Calculated properties

We ran hybrid DFT (HSE06) on strontium orthoplumbate (Sr2PbO4) in Pbam and found that its theoretical band gap is 2.75 eV. Experimentally, Sr2PbO4 (Pbam) has a band gap of 1.75 eV (orthorhombic Pbam, powder, 300 K, UV-Vis diffuse reflectance).
We ran DD-r2SCANH with spin-orbit coupling on Li2PdCl6 in P-31m and found that its theoretical band gap is 2.24 eV.